Computed values

PBEsol run on NiCo6Ti5 (Immm, No. 71) finished: cell volume per atom = 12.1 Å3/atom
r²SCAN run on zircon-type ScVO4 (I41/amd), -3% biaxial strain in the (110) plane finished: cell volume per atom = 11.5 Å3/atom; vs experiment: unstrained ScVO4 (I41/amd): volume 11.72 Å³/atom (diffraction)
r²SCAN run on TiSSe (I2_12_12_1, No. 24) finished: cell volume per atom = 27.7 Å3/atom
HSE06 run on CoCr (P-6m2, No. 187) finished: cell volume per atom = 10.3 Å3/atom
HSE06 run on Sn2LuLa2 (Immm, No. 71) finished: cell volume per atom = 31.7 Å3/atom
r²SCAN run on Sn2Al2AgLiSe8 (Imm2, No. 44), +0.5% uniaxial strain along [001] finished: cell volume per atom = 23.7 Å3/atom
HSE06 run on Au4Pd3Hf2 (C2/m, No. 12), +1.6% uniaxial strain along [010] finished: cell volume per atom = 17.0 Å3/atom
r²SCAN run on SnIn2C (P6_3/mmc, No. 194) finished: cell volume per atom = 19.9 Å3/atom
r²SCAN run on LaNi4Al (Cmmm) finished: cell volume per atom = 14.6 Å3/atom
HSE06 run on Co2WHf3Ge3 (Amm2, No. 38) finished: cell volume per atom = 15.6 Å3/atom
r²SCAN run on TaAu3Te4 (P-42m, No. 111) finished: cell volume per atom = 28.9 Å3/atom
HSEsol run on Ag3Ir4W (I4/mmm, No. 139) finished: cell volume per atom = 14.9 Å3/atom